Task: estimate the PBE result for zinc cadmium copper fluoride (ZnCdCu2F8) (space group Cmme, No. 67).
Answer: atomic volume 12 A^3/atom

Task: estimate the r2SCAN result for SnSi5Ge6 (space group Pm) (+5.4% shear strain between [010] and [100]).
Answer: theoretical band gap 0.2 eV

Task: estimate the r2SCAN result for potassium lanthanum hafnium oxide (KLaHf2O6) (space group I-42m, No. 121).
Answer: theoretical lowest direct bandgap 4.634 eV

Task: estimate the rev-vdW-DF2 result for ScGe2SbS5 (space group P3m1).
Answer: density 4.074 g/cm^3, average nearest-neighbor distance 2.628 Å, lattice parameter a 3.809 Å, lattice parameter c 15.32 Å and average distance from the S site to the atoms in its nearest-neighbour shell 2.706 Å

Task: estimate the optB88-vdW result for MoWS4 (space group P-6m2) (+2% biaxial strain in the (0001) plane).
Answer: lowest ω_opt(Γ) (< 0 if imaginary) 28.30 1/cm

Task: estimate the LDA result for ruthenium cobalt platinum silicide (Ru2CoPtSi8) (space group R3m, No. 160).
Answer: density of states within about 0.4 eV of the Fermi energy 0.369 states/eV per atom

Q: What does PBE give for Hf3Cr2Ga6 intermetallic (space group Pmmn, No. 59)?
A: The magnetization M is 0.0 μ_B/atom.

Task: estimate the PET-MAD-S 1.6+D3(BJ) (machine-learned potential) result for GeSi2N4 (space group Imma, No. 74).
Answer: atomic volume 9 A^3/atom

Task: estimate the PBE result for zirconium iron germanide (Zr2Fe3Ge) (space group P63/mmc, No. 194) (uniaxial strain ∥ [0001]: +3%, transverse dimensions constant).
Answer: magnetization M 0.7 μ_B/atom

Q: What does PBE give for gold indium selenide (AuInSe2) (space group P3m1, No. 156)?
A: The second-order elastic constant C33 is 29.93 GPa and the second-order elastic constant C44 is 5.06 GPa.

Task: estimate the r2SCAN result for indium gallium arsenide (In3Ga2As5) (space group R3m, No. 160) (ε_biax = +1.6% in the (11-20) plane, all other strains zero).
Answer: average nearest-neighbor distance 2.554 Å, shortest center-to-vertex distance in the In coordination polyhedron 2.624 Å and longest center-to-vertex distance in the In coordination polyhedron 2.681 Å

Task: estimate the PBEsol result for barium mercury iron sulfide (Ba2HgFeS4) (space group P4/mmm, No. 123) (biaxial ε∥ = +1%, (110) plane).
Answer: atomic volume 28 A^3/atom

Q: What does PET-OMat-S (machine-learned potential) give for WAl2 intermetallic (space group Fm-3m, No. 225) (keeping the TaAl2 lattice)?
A: The lowest ω_opt(Γ) (< 0 if imaginary) is 211.6 1/cm.

Task: estimate the PBE result for rh-In2O3 (biaxial ε∥ = +3.6%, (0001) plane).
Answer: (0001) out-of-plane strain -3.334 %

Q: What does MACE-MPA-0+D3(BJ) (machine-learned potential) give for magnesium zinc oxide (Mg3ZnO4) (space group P4/mmm, No. 123) (remark: without LO-TO splitting)?
A: The highest optical phonon frequency at Γ is 568 1/cm.

Q: What does r2SCAN+D3(BJ) give for pyrochlore Sm2Hf2O7?
A: The maximum spin magnetic moment on a single atom is 4.945 μ_B.

Task: estimate the LAK result for strontium lead fluoride (SrPbF4) (space group P4/nmm, No. 129).
Answer: hole effective mass (harmonic mean over directions) 2.727 m0

Q: What does PBEsol give for β-tin Si (space group I41/amd, No. 141)?
A: The lowest ω_opt(Γ) (< 0 if imaginary) is 119.1 1/cm.

Q: What does MACE-MPA-0 (machine-learned potential) give for zirconium hafnium oxide (ZrHf3O8) (space group C2/m, No. 12)?
A: The energy relative to the P-4m2 ordering is 0.572 meV atom⁻¹.

Q: What does r2SCAN give for rock-salt LuN (biaxial ε∥ = -0.8%, (001) plane) (remark: doubtful: the gap is so narrow that the bands may be crossed or inverted)?
A: The theoretical lowest direct bandgap is 0.751 eV.
Experimentally, unstrained LuN (Fm-3m) has a smallest direct gap of 1.55 eV (optical absorption edge).

Task: estimate the r2SCAN result for PdPtSn8 intermetallic (space group C222, No. 21) (+3% uniaxial strain parallel to [100]).
Answer: lattice parameter a 6.667 Å, cell parameter along the b axis 11.53 Å, lattice parameter c 6.348 Å, density 8.513 g/cm^3, average nearest-neighbor distance 2.820 Å and shortest center-to-vertex distance in the Pd coordination polyhedron 2.821 Å

Q: What does GFN1-xTB (tight binding) give for hcp Ir (space group P63/mmc, No. 194) (remark: without LO-TO splitting)?
A: The highest optical phonon frequency at Γ is 106 1/cm.

Q: What does LDA give for Ga4Al2P3As3 (space group P-4m2)?
A: The E_f is -0.4 eV/atom.

Q: What does PBE give for vanadium manganese cobalt antimonide (V2MnCoSb2) (space group R3m, No. 160)?
A: The lattice parameter a is 4.136 Å, the lattice parameter c is 19.93 Å, the density is 7.747 g/cm^3 and the average nearest-neighbor distance is 2.471 Å.